formula; symmetry; case; lab value; theory; remark; result
PtAgCu2; Fm-3m; -; -; WC; -; "DOS within ~0.2 eV of EF 0.296 states/eV per atom; mean Fermi velocity ⟨vF⟩ 8.076 10⁵ m/s"
BaPd2Al3; P6/mmm; -; -; GGA-PBEsol; without LO-TO splitting; highest phonon wavenumber at q = 0 (without LO–TO splitting) 324 cm^-1
ScCo2In; Fm-3m; -; -; SevenNet-l3i5 (machine-learned potential); -; "polycrystalline shear modulus in the Voigt-Reuss-Hill approximation 22.72 GPa; modulus of elasticity (Hill average) 64.56 GPa; C11 155.0 GPa; C12 126.3 GPa; C44 30.92 GPa; ν (Hill average) 0.421"
Mo2Pd5Ir; Amm2; shear strain of +1.12% between the [100] and [001] directions; -; r²SCAN+SOC; -; "DOS within ~0.2 eV of EF 0.725 states/eV per atom; strain energy per atom 0.434 meV/atom; σ_shear 0.843 GPa"
Cd2YBiO6; R3; -; -; GW (G0W0@r²SCAN); -; theoretical energy gap 2.62 eV
WSbO4; Pnc2; -; -; optB88-vdW; -; DOS within ~0.4 eV of EF 0.310 states/eV per atom
tin(II) sulfide; Cmc21; at a pressure of 1 GPa; SnS (Pnma) at ambient pressure: band gap 1.1 eV; HSE06 hybrid DFT; -; theoretical energy gap 1.17 eV
Nb2Zn; P4/nmm; -; -; PET-OMAD-S (machine-learned potential); -; ΔHf 0.05 eV atom⁻¹
Ga3GeCN3; Pm; at a pressure of 4.5 GPa; -; r2SCAN meta-GGA; -; "lowest zone-centre optic mode frequency (negative when imaginary) 142.4 cm^-1; ε∞ (isotropic average) 5.822; n_avg (long-wavelength limit, mean over directions) 2.413"
Sc2InAl2GaN6; Pm; -; -; SevenNet-l3i5 (machine-learned potential); -; "transverse sound velocity vt of the polycrystalline aggregate 3.961 km/s; Debye temperature ΘD from the average sound velocity 602.8 K"
Ge3N4; I-43d; -; -; PET-MAD-S 1.6 (machine-learned potential); -; mean atomic volume 11.2 A^3/atom
Ir2Cd3; P-3m1; on the lattice of Ir2In3; -; PET-OMat-S (machine-learned potential); without LO-TO splitting; highest phonon wavenumber at q = 0 (without LO–TO splitting) 216 cm^-1
VPdNi2Ge2; P4mm; at a pressure of 10 GPa; -; r2SCAN meta-GGA; -; DOS within ~0.2 eV of EF 0.806 states/eV per atom
Hf2TaNbSi2; Immm; -; -; WC; -; DOS within ~0.4 eV of EF 0.494 states/eV per atom
KTlZn2F6; Fm-3m; -; -; GGA-PBEsol; -; "transverse sound velocity vt of the polycrystalline aggregate 2.398 km/s; Debye temperature ΘD from the average sound velocity 334.9 K"
Ni2CuIn; P4/mmm; -; -; r²SCAN+rVV10; -; mean atomic volume 12.8 A^3/atom
Cs3PS4; I-43m; -; -; SOGGA11-X; -; theoretical minimum vertical band gap 5.392 eV
TiPt2Se5Te; Cm; cell parameters taken from ZrPt2Se5Te; -; r²SCAN+D3(BJ); -; lowest zone-centre optic mode frequency (negative when imaginary) 21.86 cm^-1
Fr2NaTlF6; Fm-3m; -; -; PET-MAD-S 1.6 (machine-learned potential); -; lowest zone-centre optic mode frequency (negative when imaginary) 36.64 cm^-1
Y3As2Bi; P-3m1; -1.6% biaxial strain parallel to (0001); -; r²SCAN+D3(BJ)-ATM; -; mean atomic volume 26.0 A^3/atom
Cu2GaBS4; I-4; -; -; GGA-PBEsol; -; Debye temperature ΘD from the average sound velocity 442.2 K
TiAg; Pmma; -; -; r2SCAN meta-GGA; -; net magnetic moment μ 0.66 μB per atom
SrLaGa4; I-4m2; on the lattice of SrLaSi4; -; vdW-DF2; -; DOS within ~0.2 eV of EF 0.782 states/eV per atom
YGaF6; Fm-3m; -1% biaxial strain in the (001) plane; -; r2SCAN meta-GGA; without LO-TO splitting; highest phonon wavenumber at q = 0 (without LO–TO splitting) 675 cm^-1
MnPt3; Pm-3m; cell parameters taken from MnFe3; unstrained MnPt3 (Pm-3m): ordered moment 3.6 μB (for Mn, 77 K, neutron diffraction with magnetization); GGA-PBEsol; -; "DOS within ~0.2 eV of EF 1.036 states/eV per atom; mean Fermi velocity ⟨vF⟩ 4.337 10⁵ m/s; maximum site-projected spin moment 0.001 μ_B; spin polarization ratio near the Fermi energy 43.51 %"
MgZn5O6; P-3m1; -0.5% axial strain in the [0001] direction; -; r2SCAN meta-GGA; -; "strain energy per atom 0.198 meV/atom; uniaxial normal stress (compression negative) -1.311 GPa"
BeZnGe2Sb3P; P1; cell parameters taken from BeZnSi2Sb3P; -; evGW0@r²SCAN; -; theoretical minimum vertical band gap 1.030 eV
HfW2C3; P-3m1; -; -; BEEF-vdW; -; ΔHf -0.22 eV atom⁻¹
TiCo2Ni; P4/mmm; -; -; HSE06 hybrid DFT; doubtful; "DOS within ~0.2 eV of EF 0.233 states/eV per atom; spin polarization ratio near the Fermi energy -76.68 %; maximum site-projected spin moment 1.622 μ_B"
Mg2CuAlSe4; I-42m; -1.5% biaxial strain parallel to (100); -; PET-OMAD-S (machine-learned potential); -; lowest zone-centre optic mode frequency (negative when imaginary) 60.87 cm^-1
NiPtSb2; P-3m1; -; -; r²SCAN+rVV10; -; mean atomic volume 18.7 A^3/atom
orthorhombic bismuth metasilicate; Cmc21; -1% axial strain in the [100] direction; -; DD-r²SCANH; -; theoretical energy gap 4.75 eV